First-principles data

* orthorhombic BeSiN2 [Pna21], +0.75% biaxial strain in the (001) plane: GGA-PBEsol effective mass of electrons 0.48 m_e
* K2Te5 [C2/m]: DFT-LDA (remark: doubtful: the gap is so narrow that the bands may be crossed or inverted) theoretical bandgap 0.14 eV
* Bi6O8S [R-3], under 5 GPa: GGA-PBEsol (remark: doubtful) first-shell Bi bond distance (max.) 2.454 Å
* Hg2Se3Te2Zn3 [R3m]: M06 theoretical smallest valence-to-conduction band gap at the same k-point 0.627 eV
* PdTe2 [P-3m1]: HSE atomic volume 24.4 Å^3/atom [experimental value: volume 23.90 Å³/atom (113 K, diffraction)]
* Ir7Ni2Rh [P3m1]: PET-OMat-S (machine-learned potential) enthalpy of formation 0.06 eV/atom
* Ta2Te8ICl [C2]: DFT-LDA theoretical smallest valence-to-conduction band gap at the same k-point 0.461 eV
* BiTl2FeO6 [P1], spins parallel: SOGGA atomic volume 13.5 Å^3/atom
* CoGe2 [I4/mcm]: HSE enthalpy of formation 0.10 eV/atom
* AlGa2NiRu2Ti3 [Amm2]: r²SCAN theoretical density 7.237 g cm⁻³, mean nearest-neighbor separation 2.527 Å, unit-cell parameter a 3.067 Å, b lattice parameter 12.14 Å, cell length c 7.036 Å, mean distance d_avg of the 11 nearest atoms from the Ru site 2.718 Å
* NbS3SeTe2W2 [Cm]: r²SCAN+D3(BJ) unit-cell parameter a 13.24 Å, b lattice parameter 3.374 Å, cell length c 10.22 Å, theoretical density 7.651 g cm⁻³, mean nearest-neighbor separation 2.486 Å, β angle of the conventional unit cell 122.1 degrees
* InO4ScZn [R3m], +1% (0001) biaxial strain: r²SCAN effective mass of electrons 0.28 m_e
* Hf3S5Te [P3m1], (0001) in-plane biaxial strain of +3.6%, no out-of-plane cell relaxation: r²SCAN+D3(BJ) mean nearest-neighbor separation 2.603 Å, shortest S–X distance (X in the first shell) 2.538 Å, first-shell S bond distance (max.) 2.579 Å
* body-centered cubic Li: r²SCAN+D3(BJ) bulk modulus 14 GPa [experimental value: bulk modulus 12 GPa (298 K)]
* Pb6STe5 [C2/m]: vdW-DF3-opt2 (remark: doubtful) effective mass of electrons 0.13 m_e
* CuMn3Ni2 [P3m1]: GGA-PBEsol theoretical density 9.119 g cm⁻³, mean nearest-neighbor separation 2.394 Å, unit-cell parameter a 2.458 Å, cell length c 12.03 Å, mean distance d_avg of the 12 nearest atoms from the Mn site 2.441 Å
* NiRu3 [P4/mmm]: PET-OMat-S (machine-learned potential) bulk modulus 261 GPa
* Mg4Pt2GaSn [P-6m2], +1% uniaxial strain along [1-100], other dimensions held: r²SCAN mean nearest-neighbor separation 2.683 Å, shortest Pt–X distance (X in the first shell) 2.601 Å, first-shell Pt bond distance (max.) 3.044 Å
* Hf2O8Pb2Zr [C2/m]: r²SCAN energy at which optical absorption first reaches 10 per micrometre 4.376 eV, reflectivity at 589 nm 14.06 %, refractive index n (λ = 589 nm) 2.200, imaginary refractive index (589 nm) 0.000, refractive index n (λ = 193 nm) 2.488, imaginary refractive index (193 nm) 1.408
* CuCoAl2 [P4/mmm]: SevenNet-l3i5 (machine-learned potential) atomic volume 12.4 Å^3/atom
* GeMoTi [Pnma], under 7.5 GPa: HSE near-Fermi-level density of states (DOS, window half-width ≈ 0.4 eV) 0.351 states/eV per atom
* Cu3AgGa2Al2Te8 [C2], -0.8% biaxial strain in the (001) plane: PBEsol0 theoretical bandgap 1.60 eV
* Cd4MgS3Se2 [R3m]: PET-OMAD-S (machine-learned potential) lowest zone-center optical phonon frequency (negative if imaginary) 24.18 cm⁻¹
* Hf2CrIr [P4/mmm]: OFR2 atomic volume 16.5 Å^3/atom